Computed values

rhombohedral Sb1 Sc1 Se1 Te2 (No. 160), atomically thin sheet, number of layers: 1
functional: LDA
remark: doubtful
electron affinity: 3.6 eV

altaite (PbTe)
functional: LDA
calculated widest gap near the Fermi level: 0.634 eV
calculated gap between filled and empty levels: 0.634 eV
expt.: band gap = 0.19 eV (rock salt, 4 K, earlier experiment)

KCaCO3F (P-6m2), (11-20) surface, 12.9 Å film
functional: PBE
surface energy: 0.4 J/m²

BN (P-6m2), neutral N vacancy (site 2 of 2), 36-atom cell, N-rich
functional: SevenNet-l3i5 (machine-learned potential)
remark: doubtful: it includes the strain energy of another functional's geometry
formation energy: 6.8 eV

(0001) beta-Si3N4 surface (No. 176), t_film = 5.8 Å
functional: PBEsol
electron affinity: 3.9 eV
expt.: Si3N4 (amorphous): electron affinity = 2.1 eV

monoclinic S7 Se1 Sn3 Ti1 (No. 8), atomically thin sheet, 2 layers thick
functional: r2SCAN+D3(BJ)
remark: doubtful
electron affinity: 6.0 eV

rhombohedral Ge1 Pt2 Si1 Ti2 (No. 160), neutral point defect Ti_{Pt} (next to 3 Ge, 1 Si and 4 Ti), 24 atoms per supercell
functional: PBEsol
mean outward shift of the defect site's first shell of neighbours: 0.003 Å
largest shift of a host atom: 0.038 Å

rhombohedral In1 N4 Sc1 Y2 (No. 160), neutral point defect v_{Y} (site 1 of 2), 32 atoms per supercell
functional: PBEsol
mean outward shift of the defect site's first shell of neighbours: 0.157 Å
largest shift of a host atom: 0.165 Å

monoclinic Na8 O12 Sn3 Ti1 (No. 5)
functional: PBEsol
density: 4.550 g/cm³
mean distance to the nearest neighbour: 2.137 Å
lattice constant a: 5.493 Å
lattice constant b: 9.524 Å
lattice constant c: 11.04 Å
β of the conventional cell: 99.71 °

alpha-V2O5 (No. 59)
functional: PBEsol
lattice constant a: 3.543 Å
lattice constant b: 11.59 Å
lattice constant c: 4.260 Å
density: 3.454 g/cm³
mean distance to the nearest neighbour: 1.696 Å
shortest distance between two atoms: 1.590 Å
expt.: a = 3.545, b = 11.498, c = 4.345 Å (diffraction, on the paper's own axes), density = 3.36 g/cm³ (293 K)

(11-20) rhombohedral ordered Ta0.5Nb0.5C surface (No. 166), t_film = 6.3 Å
functional: PBEsol
work function: 4.4 eV

monoclinic Ba1 Ga1 Ge1 H1 (No. 8), neutral point defect v_{H}, 32-atom supercell at +4.5% (11-20) epitaxial strain
functional: PBE
mean outward shift of the defect site's first shell of neighbours: -0.049 Å
largest shift of a host atom: 0.060 Å

Ge3Si (R3m), Bi substituting for Ge (next to 4 Ge), 1 in 21
functional: r²SCAN
remark: doubtful
substitution energy: 1.6 eV

tetragonal Ba1 Ge1 Si1 (No. 109)
functional: PET-MAD-S 1.6 (machine-learned potential)
volume: 27 Å³ per atom

(110) tetragonal Cl1 F1 Li2 surface (No. 123), t_film = 4.8 Å
functional: HSE06@PBE
remark: doubtful: the cells may differ in a second way, such as a distortion that only some of them made, so their differences needn't come from the stated change
electron affinity: 1.1 eV

(11-20) hexagonal Rh1 Ti1 surface (No. 187), t_film = 7.1 Å
functional: WC
remark: doubtful: it includes the strain energy of another functional's geometry
surface energy: 1.9 J/m²